Calculated properties

Compound, Space group, Case, Method, Remark, Result, expt.
Hf₂CuAs, "P2₁/m, monoclinic", (10-1) face, "learned potential, on a structure that it relaxed and DFT didn't", -, "H adsorption energy from a machine-learned potential (geometry optimized with that potential, not DFT) -0.55 eV", -
RhCu₂, "P-3m1, trigonal", (0001) face, r2SCAN meta-GGA, -, work function 5.01 eV, -
Li₂Pt₅Si₃, "Cmc2₁, orthorhombic", (010) face, r2SCAN meta-GGA, -, surface energy 1.18 J m-2, -
CuIn₃Se₅, "P1, triclinic", (100) face, r2SCAN meta-GGA, -, surface energy 0.46 J m-2, -
YRh₂Si₂, "I4/mmm, tetragonal", (001) face, r2SCAN meta-GGA, -, work function 2.80 eV, -
TiSn₂O₆, "P-42₁m, tetragonal", -, r2SCAN meta-GGA, -, bulk modulus B 212 GPa, -
SrCu2SnSe4, I-4, -, r2SCAN meta-GGA, -, formation energy -0.71 eV atom⁻¹, -
ScV₂Ga₄, "I4/mmm, tetragonal", -, r2SCAN meta-GGA, -, shear modulus 84 GPa; modulus of elasticity 200 GPa, -
InTi₅N₄, "P6₃/mmc, hexagonal", -, r2SCAN meta-GGA, -, shear modulus 141 GPa; modulus of elasticity 347 GPa, -
Ge3TeSe2, P-3m1, -, HSE06 hybrid DFT, -, computed band gap Eg 0.00 eV, -
Co2GeO4, Fd-3m, (100) surface, RPBE, relaxed again into space group I4_122, ΔE_ads(COOH) at the RPBE level 0.05 eV; ΔE_ads(HCOO) at the RPBE level 0.55 eV; DFT-RPBE adsorption energy of COOH relative to that of HCOO -0.498 eV, -
BaLa₂PdO₅, "P4/mbm, tetragonal", -, r2SCAN meta-GGA, -, r2SCAN high-frequency relative permittivity 5.24, -
BaAg₄Ga₂, "Cmmm, orthorhombic", (131) face, r2SCAN meta-GGA, -, work function 3.45 eV, -
BaIn₂Te₂S₂, "Cccm, orthorhombic", -, r2SCAN+rVV10, -, formation energy -1.10 eV atom⁻¹, -
ThIr₂Si₂, "I4/mmm, tetragonal", (001) face, r2SCAN meta-GGA, -, surface energy 1.75 J m-2, -
Pd8Ga2Te, Imma, "(010) surface, slab: large", RPBE, -, RPBE-calculated hydrogen adsorption energy ΔE_H* -0.46 eV; RPBE-calculated sulfur adsorption energy ΔE_S* -1.432 eV; RPBE adsorption energy difference E_ads(H) − E_ads(S) 0.97 eV, -
Mg2Ni3O8, C2/m, -, HSEsol, -, formation energy -1.46 eV atom⁻¹, -
HgZn₂O₃, "Fdd2, orthorhombic", hydrogen at an interstitial site, r2SCAN meta-GGA, -, single-atom hydrogen binding energy in the host 0.66 eV; partial atomic volume of a single added H atom 6.9 Å³; net cell magnetic moment change ΔM for one added H atom 0.00 μ_B, -
AgZn₃InS₅, "P1, triclinic", -, r2SCAN+rVV10, -, minimum site-exchange energy of two unlike atoms 0.11 eV, -
C14 ZrAl2, P63/mmc, -, the RPA on formation and cohesion (on r2SCAN's orbitals), from hcp Zr, ΔEf^RPA -0.57 eV atom⁻¹, "formation enthalpy = -147 kJ/mol (give or take 0.024, at 298 K, from a review of thermodynamic studies)"
Nb₄FeSi, "P4/mcc, tetragonal", hydrogen at an interstitial site, r2SCAN meta-GGA, -, single-atom hydrogen binding energy in the host 0.49 eV; partial atomic volume of a single added H atom 2.9 Å³; net cell magnetic moment change ΔM for one added H atom 0.00 μ_B, -
Dy₂Ta₃Ge₄, "Pnma, orthorhombic", (101) face, r2SCAN meta-GGA, -, work function 3.58 eV, -
corundum-type Mg₄Nb₂O₉, -, -, r2SCAN+rVV10, -, formation energy -3.05 eV atom⁻¹, "formation enthalpy = -4424 kJ/mol, or -3.057 eV/atom (powder, DSC heat of reaction of MgO with Nb2O5)"
Sr2Pd7, R-3m, -, r2SCAN meta-GGA, the magnetic order is undecided, magnetic moment per atom 0.05 Bohr magnetons per atom, -